compound & symmetry & system & theory & result & measured \\
\hline
Mn5CP2 & Cmcm & - & r2SCAN+rVV10 & formation energy -0.27 eV/atom & - \\
monoclinic La$_2$CoAs$_4$ & Pm & double counting: fixed, kelvin: 600 & PBEsol+DMFT at 600 K with a fixed double counting, paramagnetic & PM-state E$_{gap}$ (DMFT) 0.0 eV; DMFT mass enhancement 1.40; γ$_{DMFT}$ per f.u. 20.1 mJ/(mol K²); largest long-time local moment (z component, paramagnetic DMFT) 0.50 μ_B; largest DMFT instantaneous local moment m$_{inst}$ along the spin quantisation axis 1.50 μ_B & - \\
tetragonal CaV$_4$O$_9$ & P4/n & - & r2SCAN+U & volume per atom 12.3 Å^3/atom & volume 12.42 Å³/atom (diffraction) \\
monoclinic TiSe$_2$S & P2$_1$/m & (001) surface & r2SCAN+rVV10 & ionization energy 5.38 eV & - \\
CoGa2Se3 & P-1 & - & r2SCAN+rVV10 & formation energy -0.49 eV/atom & - \\
cubic Cu$_3$Mg$_2$AlO$_8$ & P4$_3$32 & - & r2SCAN+U & formation energy -1.78 eV/atom & - \\
alpha-zirconium nitride bromide & - & - & r2SCAN+rVV10 & net magnetization 0.00 μ_B/atom & - \\
Pt3AlO2 & P3m1 & - & r2SCAN & calculated bandgap energy 0.00 eV & - \\
triclinic W$_{26}$S$_{53}$ & P1 & - & HSE06 & calculated bandgap energy 1.72 eV & - \\
orthorhombic Y$_3$ScSi$_3$ & Cmcm & - & r2SCAN & crystal density 4.22 g/cm³; E$_{compound}$ − E$_{competing}$ phases 33 meV atom⁻¹; cohesive energy 5.16 eV/atom; DOS at the Fermi level 0.43 per eV per atom & - \\
Ca2AlVO6 & P21 & - & r2SCAN & volume per atom 10.4 Å^3/atom & - \\
tetragonal ruthenium dioxide (RuO$_2$) & P4$_2$/mnm & (101) surface & PBEsol & surface energy σ 1.50 J m⁻² & - \\